Computed values

GGA-PBE gives CaMnF₄ (I4/mcm) (under biaxial strain of +2.4% in the (001) plane, other dimensions fixed) a min. optical phonon freq. at Γ (imag. as negative) of -73.48 cm⁻¹.

GGA-PBEsol predicts that FeCrSiGe (P2₁) ((100) biaxial strain, ε = +1%) has a maximum distance from Si to its first-shell neighbors of 2.602 Å and a lattice strain Δd/d_0 of the (100) planes of -0.649 %.

r²SCAN gives V3CrO6 (C2) a largest single-site spin moment (m_max) of 2.870 μ_B.

PBE+D3(BJ) predicts that ordered Mg₀.₅Zn₀.₅O (Pmma) ((100) biaxial strain, ε = -2%) (remark: without LO-TO splitting) has a maximum zone-center phonon frequency (no LO-TO splitting) of 605 cm⁻¹.

GFN1-xTB (tight binding) gives W3MoS3Se5 (Cm) (+1.6% biaxial strain in the (100) plane) a cell volume per atom of 19 Å³/atom.

As measured, GaAs (F-43m) has a bulk modulus of 74.7 GPa. Tersoff (force field) predicts that zinc-blende gallium arsenide (F4̄3m) has a compression modulus of 74 GPa.

SevenNet-l3i5+D3(BJ) (machine-learned potential) predicts that AlB5N6 (P-6m2) has a formation energy from the elements of -0.8 eV/atom.

SevenNet-l3i5 (machine-learned potential) gives Al4HfZrC5 (R3m) a cell volume per atom of 12 Å³/atom.

HSEsol predicts that a sheet of MoSSe (remark: doubtful) has an ionization potential (IP) of 6.5 eV.

PBE+rVV10L gives CdZnPt2F12 (P-1) (-4.5% biaxial strain in the (001) plane, other dimensions held) a calculated band-gap energy of 2.1 eV.

GGA-PBE gives K2LiSb (Cmcm) (remark: without LO-TO splitting) a maximum zone-center phonon frequency (no LO-TO splitting) of 440 cm⁻¹.

GGA-PBE predicts that HfZrN2 (P4/nmm) (-3.6% biaxial strain in the (110) plane) has an electronic DOS in a window of about ±0.4 eV centered on the Fermi energy of 0.281 states/eV per atom.

When unstrained HfGeO4 (I41/a) is measured, the volume is 10.34 Å³/atom (diffraction). MACE-MPA-0 (machine-learned potential) predicts that hafnium germanate (Cmmm) (-0.75% uniaxial deformation along [010]) has a cell volume per atom of 11 Å³/atom.

PET-OMAD-S (machine-learned potential) gives ordered Sn₀.₁Ge₀.₉ (Imm2) a min. optical phonon freq. at Γ (imag. as negative) of 49.23 cm⁻¹.

r2SCAN+D3(BJ) gives copper disulfide (Pnnm) (remark: doubtful: it includes the strain energy of another functional's geometry) a ΔE (vs. Pa3̄ phase) of -0.92 meV per atom.

GGA-PBEsol gives LiAgB₂H₈ (P3m1) a formation energy from the elements of -0.1 eV/atom.

GGA-PBEsol gives AlNbO4 (I-4m2) (remark: without LO-TO splitting) a maximum zone-center phonon frequency (no LO-TO splitting) of 699 cm⁻¹.

r²SCAN predicts that Cu₂SnWO₆ (R3̄) has an effective mass of electrons of 0.94 mₑ.

Measurements on TiO2 (anatase, I41/amd) find an electron mass of 1 m_e (approximate). rSCAN gives titanium dioxide (P6₂22) an effective mass of electrons of 1.22 mₑ.

As measured, unstrained YSn3 (Pm-3m) has a = 4.667 Å (experimental value quoted from Kawashima et al.). GGA-PBEsol predicts that AuCu3-type YSn₃ (Pm3̄m) (-2.4% uniaxial deformation along [111]) has a length of lattice vector a of 4.633 Å, a crystal density of 7.434 g cm⁻³, an average nearest-neighbor distance of 3.241 Å, a shortest bond length from Y to its first coordination sphere of 3.241 Å, a maximum distance from Y to its first-shell neighbors of 3.311 Å and an average transverse strain of 0.799 %.

r²SCAN gives ScP₂S₄I (P4/mmm) (at 3 GPa) an electronic DOS in a window of about ±0.2 eV centered on the Fermi energy of 0.252 states/eV per atom.

optB88-vdW predicts that BaMg2P2 (P-3m1) (+2.25% biaxial strain in the (0001) plane) (remark: doubtful: the cell isn't fully relaxed) has a harmonic average of the effective mass of holes over crystal directions of 0.340 mₑ, a strain energy of 8.178 meV per atom and an avg. in-plane stress (+ = tension) of 2.324 GPa.

SCAN predicts that HfCoPtSi2 (Cmme) has an electronic DOS in a window of about ±0.2 eV centered on the Fermi energy of 0.362 states/eV per atom, a spin polarization near the Fermi level of 7.87 % and a largest single-site spin moment (m_max) of 0.940 μ_B.

SevenNet-0 (machine-learned potential) gives Mg₃PbF₈ (Pm3̄m) a min. optical phonon freq. at Γ (imag. as negative) of -193.2 cm⁻¹.

PET-MAD-S 1.6 (machine-learned potential) gives AgCuIn₂S₄ (I4̄) a cell volume per atom of 23 Å³/atom.

GGA-PBE gives L12 scandium trialuminide (Pm3̄m) an electronic DOS in a window of about ±0.2 eV centered on the Fermi energy of 0.327 states/eV per atom, a polarization-averaged intraband plasma energy of 5.696 eV and a direction-averaged ρλ of 13.33 10⁻¹⁶ Ω m².

GGA-PBEsol gives HfZrO4 (Pc) (-1.5% biaxial strain in the (001) plane) a harmonic average of the effective mass of holes over crystal directions of 2.141 mₑ, a strain energy of 7.900 meV per atom and an avg. in-plane stress (+ = tension) of -7.425 GPa.

r²SCAN predicts that Na₄PNI₂ (P3m1) has an electronic DOS in a window of about ±0.2 eV centered on the Fermi energy of 0.219 states/eV per atom.

LDA gives zinc-blende Si₀.₅Ge₀.₅ (F4̄3m) ((001) biaxial strain, ε = +1.5%) a strain energy of 4.397 meV per atom and an avg. in-plane stress (+ = tension) of 2.224 GPa.

GGA-PBE predicts that Pb4Sn3Te7 (C2/m) (+1% uniaxial strain along [100]) has a maximum distance from Te to its first-shell neighbors of 3.312 Å and an average transverse strain of -0.130 %.

LDA predicts that a sheet of VS2 (+1.5% uniaxial strain in its plane, at right angles to a shortest lattice vector) has a vacuum work function of 6.2 eV.

r²SCAN gives ordered CdSe₀.₅Te₀.₅ (R3̄m) a cell volume per atom of 26 Å³/atom.